First-principles data

Q: What does r2SCAN+rVV10 give for Se4SCl2 (space group P1)?
A: The volume is 27 Å³/atom.

Q: What does HSEsol give for BeAl2S4 (space group Fd-3m)?
A: The volume is 16 Å³/atom.

Task: estimate the PBE result for CsZnSb (space group P6_3/mmc).
Answer: volume 38 Å³/atom

Q: What does HSE06 give for CsHgCl3 (space group P4/mbm)?
A: The volume is 33 Å³/atom.
In the lab, CsHgCl3 (P21/c) shows a volume of 31.11 Å³/atom (diffraction).

Q: What does r2SCAN give for NaMoF4 (space group P-1)?
A: The volume is 13 Å³/atom.

Task: estimate the r2SCAN+rVV10 result for Li9Rh4Cd2In5 (space group Pmm2).
Answer: volume 16 Å³/atom

Q: What does r2SCAN+U+rVV10 give for VTcCl6 (space group P-1)?
A: The volume is 23 Å³/atom.

Task: estimate the r2SCAN+rVV10 result for Rb2W3Mo3Te6 (space group P-6).
Answer: volume 28 Å³/atom

Task: estimate the r2SCAN+U result for Sr2CrWO6 (space group C2/m).
Answer: volume 12 Å³/atom

Task: estimate the r2SCAN+rVV10 result for LiCaAl(OH)6 (space group P1).
Answer: volume 8 Å³/atom

Q: What does r2SCAN give for Sc3Co2NiC3 (space group Cccm)?
A: The volume is 13 Å³/atom.

Task: estimate the optB86b-vdW result for Rh4AsTe7 (space group R3).
Answer: volume 22 Å³/atom

Q: What does r2SCAN give for LaAgAs2 (space group P4/nmm)?
A: The volume is 23 Å³/atom.

Task: estimate the r2SCAN+U result for layered lithium cobalt oxide.
Answer: volume 8 Å³/atom
In experiments on it, the volume is 8.04 Å³/atom (298 K, diffraction).

Q: What does r2SCAN give for LiMn6Ge4Si2 (space group P6/mmm)?
A: The volume is 14 Å³/atom.

Task: estimate the r2SCAN+D4 result for AgCNO (space group Cmcm).
Answer: volume 15 Å³/atom

Q: What does r2SCAN give for Sc2Fe3Ir (space group R-3m)?
A: The volume is 15 Å³/atom.

Task: estimate the r2SCAN result for AgCrTiS4 (space group I2_12_12_1).
Answer: volume 19 Å³/atom

Q: What does r2SCAN give for TiCuAs (space group P-62m)?
A: The volume is 14 Å³/atom.

Q: What does r2SCAN give for BaSiB2O6 (space group P2_1/c)?
A: The volume is 12 Å³/atom.

Q: What does r2SCAN give for VF2 (space group P42/mnm)?
A: The volume is 12 Å³/atom.
Experimentally, VF2 (P42/mnm) has a volume of 12.44 Å³/atom (diffraction).

Q: What does r2SCAN+U+rVV10 give for La3VO5(OH)3 (space group P2_1/m)?
A: The volume is 12 Å³/atom.

Task: estimate the r2SCAN result for TaWC2 (space group P6_3/mmc).
Answer: volume 11 Å³/atom

Task: estimate the r2SCAN+rVV10 result for Ca2ThBr6 (space group P2_1/m).
Answer: volume 32 Å³/atom

Task: estimate the r2SCAN+rVV10 result for CsLi2BP2 (space group I4/mmm).
Answer: volume 22 Å³/atom

Q: What does r2SCAN give for SrIrSn (space group P-62m)?
A: The volume is 23 Å³/atom.

Q: What does r2SCAN give for Ga2Al4O9 (space group P-3c1)?
A: The volume is 9 Å³/atom.

Q: What does r2SCAN give for EuTaWO6 (space group P4mm)?
A: The volume is 13 Å³/atom.

Task: estimate the r2SCAN result for Y2Ni2In (space group Immm).
Answer: volume 20 Å³/atom

Q: What does PBE give for gadolinium monotelluride (space group Pm-3m)?
A: The volume is 28 Å³/atom.

Q: What does rev-vdW-DF2 give for AlSCl (space group P3m1)?
A: The volume is 23 Å³/atom.

Task: estimate the HSE06 result for CsNbI3 (space group P6_3/mmc).
Answer: volume 41 Å³/atom